{"formula": "hexagonal Pd2Ge", "sg": "P-62m", "case": "+3% biaxial strain in the (0001) plane, other dimensions held", "xc": "DFT-PBEsol", "lowest ω_opt(Γ) (< 0 if imaginary) [cm^-1]": 43.30}
{"formula": "RuCo₂Si₃", "sg": "No. 123", "xc": "DFT-PBEsol", "a-axis length [Å]": 2.861, "unit-cell edge length c [Å]": 8.132, "D_calc [g/cc]": 7.566, "average nearest-neighbour interatomic distance [Å]": 2.419}
{"formula": "Ga₂O₃", "sg": "No. 58", "observed": "Ga2O3 (C2/m): volume 10.44 Å³/atom (273 K, diffraction)", "xc": "DFT-r2SCAN", "atomic volume [A^3/atom]": 14.4}
{"formula": "Zr4CN", "sg": "Cmmm", "case": "-1% biaxial strain in the (010) plane", "xc": "HSEsol", "density of states within about 0.2 eV of the Fermi energy [states/eV per atom]": 0.440, "total energy per atom referenced to zero strain [meV per atom]": 4.351, "mean biaxial stress (tension positive) [GPa]": -4.410}
{"formula": "AgAl3As2Se2", "sg": "P-4m2", "xc": "r2SCAN+SOC", "formation energy per atom [eV atom⁻¹]": -0.67}
{"formula": "ZnGeO₃", "sg": "No. 12", "xc": "Hartree-Fock", "calculated minimum direct band gap [eV]": 12.75}
{"formula": "CsRbHCl", "sg": "No. 160", "case": "(0001) biaxial strain, ε = +0.8%", "xc": "DFT (LDA)", "remark": "without LO-TO splitting", "highest phonon wavenumber at q = 0 (without LO–TO splitting) [cm^-1]": 580}
{"formula": "Sr₂GaBiO₆", "sg": "No. 12", "xc": "DFT-r2SCAN", "D_calc [g/cc]": 7.009, "average nearest-neighbour interatomic distance [Å]": 2.102, "a-axis length [Å]": 9.827, "b-axis lattice constant [Å]": 5.675, "unit-cell edge length c [Å]": 5.742, "angle β between the conventional lattice vectors a and c [degrees]": 125.5}
{"formula": "NiAg₃In₂", "sg": "No. 164", "xc": "AM05", "atomic volume [A^3/atom]": 16.9}
{"formula": "AgGaSeTe", "sg": "No. 9", "case": "under 1.5 GPa", "xc": "DFT-HSE06", "lowest ω_opt(Γ) (< 0 if imaginary) [cm^-1]": 28.85}
{"formula": "AgAlS₂", "sg": "No. 166", "case": "-1.2% uniaxial deformation along [1-100]", "observed": "unstrained AgAlS2 (chalcopyrite, I-42d): density 3.94 g/cm³", "xc": "DFT-HSE06", "a-axis length [Å]": 3.510, "unit-cell edge length c [Å]": 21.85, "D_calc [g/cc]": 4.219, "average nearest-neighbour interatomic distance [Å]": 2.370, "shortest S–neighbor distance in the first coordination shell [Å]": 2.364, "d_max from S to its first coordination shell [Å]": 2.409}
{"formula": "TlGaAl₃As₅", "sg": "No. 44", "xc": "SOGGA", "remark": "doubtful: it includes the strain energy of another functional's geometry", "formation energy per atom [eV atom⁻¹]": -0.21}